HgZnSSe in P3m1; Stillinger-Weber (force field); bulk modulus: 69 GPa
Au2Al2Se3Te in C2; PET-MAD-S 1.6+D3(BJ) (machine-learned potential); formation energy: -0.50 eV per atom
Pd2Au3Ag in C2/m, +1% biaxial strain in (001), no Poisson relaxation; PBEsol; density of states within about 0.2 eV of the Fermi level: 0.348 states/eV per atom; mean in-plane stress, positive in tension: 3.555 GPa
InSb3Se3Te3 in Cm; PBE+D3(BJ) (remark: doubtful); density of states within about 0.2 eV of the Fermi level: 0.042 states/eV per atom
alpha-cristobalite SiO2 in P4_12_12; HSE06; calculated smallest direct gap: 7.452 eV; vs expt.: SiO2 (P42/mnm): optical gap = 8.75 eV (single crystal, 290 K, optical absorption threshold)
Be5ZnO6 in Cm, ε_biax = +1% in the (001) plane; SevenNet-0+D3(BJ) (machine-learned potential); energy relative to the unstrained cell: 1.992 meV/atom; mean in-plane stress, positive in tension: 4.111 GPa
MoS2, freestanding sheet, in the MoSe2 lattice; PBEsol; ionization energy: 5.76 eV
SrGe6N8 in Imm2; PBE (remark: doubtful: it includes the strain energy of another functional's geometry); formation energy: -0.16 eV per atom